First-principles data

crystal & symmetry & case & functional & remark & result & experiment \\
\hline
Sr$_{2}$CrO$_{3}$H & Immm, no. 71 & - & DFT-PBEsol & not the ground state & density of electronic states g(E) within roughly 0.2 eV on either side of the Fermi level 0.209 states/eV per atom; spin polarization near E$_{F}$ 98.15 %; G$_{VRH}$ 72.87 GPa; VRH-averaged elastic modulus E 182.1 GPa; maximum site-projected spin moment 2.256 Bohr magnetons; Poisson's ratio (Hill) 0.249 & - \\
Ag$_{2}$CuSnTe$_{4}$ & Aem2, no. 39 & - & PET-OMat-S (machine-learned potential) & - & heat of formation -0.14 eV/atom & - \\
BeSe$_{2}$ & Pnnm, no. 58 & - & hybrid DFT (HSE06) & - & calculated smallest direct gap 1.320 eV & - \\
MgZn$_{2}$O$_{3}$ & I$\bar{4}$m2, no. 119 & ε$_{biax}$ = +2% in the (110) plane, all other strains zero & GW (G0W0 from PBEsol) & - & calculated bandgap 2.79 eV & MgZn2O3 (alloy, P63mc): band gap 3.99 eV (film, optical transmission) \\
Ir$_{3}$Co$_{4}$Ni & P4mm, no. 99 & - & DFT-PBEsol & - & heat of formation 0.05 eV/atom & - \\
Cu2ZnSnS2Se2 & Fmm2 & - & DFT (r2SCAN) & - & G$_{VRH}$ 29.03 GPa; VRH-averaged elastic modulus E 76.57 GPa; Poisson's ratio (Hill) 0.319; speed of sound (longitudinal, polycrystalline) 4.591 km s⁻¹; transverse sound velocity v$_{t}$ of the polycrystalline aggregate 2.369 km s⁻¹; Debye temperature derived from elastic moduli 284.5 K & - \\
K$_{2}$SCl$_{4}$I$_{2}$ & I4/mmm, no. 139 & - & DFT (r2SCAN) & - & atomic volume 30.7 Å3/atom & - \\
RhSbTe & Pmn2$_{1}$, no. 31 & - & WC & - & density of electronic states g(E) within roughly 0.2 eV on either side of the Fermi level 0.194 states/eV per atom & - \\